First-principles data

At the PW91 level, D022 TiAl₃ ([110] axis strained uniaxially by -2%) shows a density of states within about 0.2 eV of the Fermi energy of 0.413 states/eV per atom and a mean magnitude of the group velocity on the Fermi surface of 4.786 10⁵ m/s. According to LDA, Al₂NP [No. 115] has a density of states within about 0.2 eV of the Fermi energy of 0.099 states/eV per atom, a VRH shear modulus G of 62.78 GPa, a Hill-averaged Young's modulus of 162.3 GPa, an elastic tensor component C11 of 209.4 GPa, an elastic tensor component C12 of 80.62 GPa and an elastic tensor component C13 of 105.8 GPa. At the PBEsol level, body-centered cubic Ta ((001)-plane biaxial strain: +1.5%) shows a density of states within about 0.2 eV of the Fermi energy of 1.333 states/eV per atom, a mean magnitude of the group velocity on the Fermi surface of 5.972 10⁵ m/s, a free-carrier plasma energy averaged over all directions of 8.944 eV, an intraband plasma energy for polarisation parallel to the basal plane of 8.813 eV, a c-axis unscreened plasma energy of 9.203 eV and a mean ρ0 × λ over crystal directions of 4.178 10⁻¹⁶ Ω m². When unstrained Ta (Im-3m) is measured, the plasma energy is 6.2 eV and the plasma energy is 7.2 eV (295 K, Drude fit). At the PBE level, PtAgCu₂ [No. 119] shows a density of states within about 0.2 eV of the Fermi energy of 0.346 states/eV per atom and a mean magnitude of the group velocity on the Fermi surface of 7.542 10⁵ m/s. According to PBE, W2RuAl5 [P4/mmm] has a density of states within about 0.2 eV of the Fermi energy of 0.555 states/eV per atom. At the r²SCAN level, AuY [No. 221] (fixed MgY cell) shows a density of states within about 0.2 eV of the Fermi energy of 0.622 states/eV per atom, a mean magnitude of the group velocity on the Fermi surface of 6.143 10⁵ m/s, a free-carrier plasma energy averaged over all directions of 4.987 eV and a mean ρ0 × λ over crystal directions of 13.87 10⁻¹⁶ Ω m². According to PBE+SOC, AuCu3-type YIn₃ ((001)-plane biaxial strain: -0.5%) has a density of states within about 0.2 eV of the Fermi energy of 0.450 states/eV per atom and a mean magnitude of the group velocity on the Fermi surface of 6.938 10⁵ m/s. According to r²SCAN, NbC [No. 187] (fixed WC cell) has a density of states within about 0.2 eV of the Fermi energy of 0.646 states/eV per atom, a mean magnitude of the group velocity on the Fermi surface of 4.468 10⁵ m/s, a free-carrier plasma energy averaged over all directions of 6.044 eV, an intraband plasma energy for polarisation parallel to the basal plane of 6.050 eV, a c-axis unscreened plasma energy of 6.032 eV and a mean ρ0 × λ over crystal directions of 6.769 10⁻¹⁶ Ω m². At the LDA level, full-Heusler TiNi₂Sn (at 8 GPa) shows a density of states within about 0.2 eV of the Fermi energy of 0.598 states/eV per atom and a mean magnitude of the group velocity on the Fermi surface of 3.275 10⁵ m/s. According to r²SCAN, Al [No. 225] has a density of states within about 0.2 eV of the Fermi energy of 0.359 states/eV per atom, a mean magnitude of the group velocity on the Fermi surface of 14.84 10⁵ m/s, a free-carrier plasma energy averaged over all directions of 12.32 eV and a mean ρ0 × λ over crystal directions of 5.407 10⁻¹⁶ Ω m². Experiment gives it a plasma energy of 15.1 eV (Drude plasma energy) and a product of resistivity and mean free path of 7.6 10⁻¹⁶ Ω m² (single crystal, by Fuchs' model, residual resistivity against thickness). According to AM05, Lu [P63/mmc] has a density of states within about 0.2 eV of the Fermi energy of 1.633 states/eV per atom and a mean magnitude of the group velocity on the Fermi surface of 3.057 10⁵ m/s. According to LDA, Ba2RuTaO6 [Fm-3m] has a density of states within about 0.2 eV of the Fermi energy of 0.453 states/eV per atom, a spin polarization near EF of -23.15 % and a largest single-site spin moment (m_max) of 0.372 Bohr magnetons. According to PBEsol, fcc Ca [No. 225] (at 2 GPa) has a density of states within about 0.2 eV of the Fermi energy of 1.152 states/eV per atom, a mean magnitude of the group velocity on the Fermi surface of 3.060 10⁵ m/s, a free-carrier plasma energy averaged over all directions of 3.346 eV and a mean ρ0 × λ over crystal directions of 12.93 10⁻¹⁶ Ω m². At the PBEsol level, MoNbSi [No. 156] (fixed TaNbSi cell) shows a density of states within about 0.2 eV of the Fermi energy of 0.658 states/eV per atom, a mean magnitude of the group velocity on the Fermi surface of 5.544 10⁵ m/s, a free-carrier plasma energy averaged over all directions of 5.951 eV, an intraband plasma energy for polarisation parallel to the basal plane of 6.060 eV, a c-axis unscreened plasma energy of 5.727 eV and a mean ρ0 × λ over crystal directions of 8.441 10⁻¹⁶ Ω m². According to PBE, NiSi2 [Fm-3m] (at 2 GPa) has a density of states within about 0.2 eV of the Fermi energy of 0.296 states/eV per atom and a mean magnitude of the group velocity on the Fermi surface of 6.756 10⁵ m/s. At the PBEsol level, Si₃HfCN₃ [No. 99] shows a density of states within about 0.2 eV of the Fermi energy of 0.243 states/eV per atom. At the PBEsol level, RuGa [Pm-3m] (on the lattice of RuSi) shows a density of states within about 0.2 eV of the Fermi energy of 0.787 states/eV per atom and a mean magnitude of the group velocity on the Fermi surface of 5.254 10⁵ m/s. At the PBE level, β-LiAl [Fd-3m] shows a density of states within about 0.2 eV of the Fermi energy of 0.178 states/eV per atom, a mean magnitude of the group velocity on the Fermi surface of 5.529 10⁵ m/s, a free-carrier plasma energy averaged over all directions of 3.005 eV and a mean ρ0 × λ over crystal directions of 32.27 10⁻¹⁶ Ω m². According to r²SCAN, TaAl [No. 221] has a density of states within about 0.2 eV of the Fermi energy of 0.930 states/eV per atom, a free-carrier plasma energy averaged over all directions of 6.386 eV and a mean ρ0 × λ over crystal directions of 6.996 10⁻¹⁶ Ω m². At the LDA level, Be [No. 194] shows a density of states within about 0.2 eV of the Fermi energy of 0.059 states/eV per atom, a free-carrier plasma energy averaged over all directions of 5.628 eV, an intraband plasma energy for polarisation parallel to the basal plane of 6.024 eV, a c-axis unscreened plasma energy of 4.738 eV, a mean ρ0 × λ over crystal directions of 19.47 10⁻¹⁶ Ω m² and a basal-plane ρλ of 17.38 10⁻¹⁶ Ω m². According to PBE, rock-salt TaC [No. 225] (at 16 GPa) has a density of states within about 0.2 eV of the Fermi energy of 0.298 states/eV per atom, a mean magnitude of the group velocity on the Fermi surface of 9.960 10⁵ m/s, a free-carrier plasma energy averaged over all directions of 8.545 eV and a mean ρ0 × λ over crystal directions of 6.764 10⁻¹⁶ Ω m². In the lab, TaC (Fm-3m) at ambient pressure shows a plasma energy of 7.9 eV (fit to optical phase data). According to r²SCAN, Nb2AlC MAX phase [P63/mmc] (+3.6% uniaxial strain along [0001]) has a density of states within about 0.2 eV of the Fermi energy of 0.367 states/eV per atom, an E(ε) − E(0) of 14.00 meV atom⁻¹ and a σ (uniaxial, tension positive) of 8.761 GPa. According to PBEsol, VMoC [No. 156] has a density of states within about 0.2 eV of the Fermi energy of 0.473 states/eV per atom, a mean magnitude of the group velocity on the Fermi surface of 4.712 10⁵ m/s, a VRH shear modulus G of 154.6 GPa, a Hill-averaged Young's modulus of 387.4 GPa, an elastic tensor component C11 of 517.2 GPa and an elastic tensor component C12 of 119.8 GPa. At the PBEsol level, Pt₃Zn [No. 221] (fixed Pt₃Sn cell) shows a density of states within about 0.2 eV of the Fermi energy of 0.988 states/eV per atom, a mean magnitude of the group velocity on the Fermi surface of 3.991 10⁵ m/s, a free-carrier plasma energy averaged over all directions of 5.992 eV and a mean ρ0 × λ over crystal directions of 6.967 10⁻¹⁶ Ω m². According to PBEsol, CaSi2Ge2 [P-3m1] has a density of states within about 0.2 eV of the Fermi energy of 0.266 states/eV per atom, a free-carrier plasma energy averaged over all directions of 4.554 eV, an intraband plasma energy for polarisation parallel to the basal plane of 5.029 eV, a c-axis unscreened plasma energy of 3.411 eV, a mean ρ0 × λ over crystal directions of 20.62 10⁻¹⁶ Ω m² and a basal-plane ρλ of 17.74 10⁻¹⁶ Ω m². According to LDA, beta-Sn [No. 141] (-2.4% equibiaxial strain in (001), other strain components zero) has a density of states within about 0.2 eV of the Fermi energy of 0.440 states/eV per atom and a mean magnitude of the group velocity on the Fermi surface of 13.14 10⁵ m/s. At the PBE level, face-centered cubic Rb shows a density of states within about 0.2 eV of the Fermi energy of 0.900 states/eV per atom and a mean magnitude of the group velocity on the Fermi surface of 7.180 10⁵ m/s. At the r²SCAN+D3(BJ) level, Au₂CuIn [No. 187] shows a density of states within about 0.2 eV of the Fermi energy of 0.241 states/eV per atom. According to PBEsol, Cu [Fm-3m] (-1.6% biaxial strain in the (001) plane) has a density of states within about 0.2 eV of the Fermi energy of 0.297 states/eV per atom, a mean magnitude of the group velocity on the Fermi surface of 10.88 10⁵ m/s, a free-carrier plasma energy averaged over all directions of 9.128 eV, an intraband plasma energy for polarisation parallel to the basal plane of 9.115 eV, a c-axis unscreened plasma energy of 9.152 eV and a mean ρ0 × λ over crystal directions of 6.455 10⁻¹⁶ Ω m². Experiment gives unstrained Cu (Fm-3m) a plasma energy of 9 eV (approximate, Drude plasma energy), a plasma energy of 8.88 eV (Drude fit to measured dielectric function) and a plasma energy of 9.3 eV (optical constants). At the PBEsol level, TiNbC₂ [No. 123] shows a density of states within about 0.2 eV of the Fermi energy of 0.316 states/eV per atom, a mean magnitude of the group velocity on the Fermi surface of 6.442 10⁵ m/s, a free-carrier plasma energy averaged over all directions of 5.936 eV, an intraband plasma energy for polarisation parallel to the basal plane of 5.881 eV, a c-axis unscreened plasma energy of 6.043 eV and a mean ρ0 × λ over crystal directions of 9.510 10⁻¹⁶ Ω m². According to AM05, hcp Re [No. 194] has a density of states within about 0.2 eV of the Fermi energy of 0.774 states/eV per atom. According to PBEsol, rutile RhO₂ ((110)-plane biaxial strain: -4.5%) has a density of states within about 0.2 eV of the Fermi energy of 0.536 states/eV per atom, a free-carrier plasma energy averaged over all directions of 3.743 eV, a mean ρ0 × λ over crystal directions of 11.22 10⁻¹⁶ Ω m², an E(ε) − E(0) of 96.11 meV atom⁻¹ and an average in-plane stress (σxx + σyy)/2 (tensile > 0) of -36.52 GPa.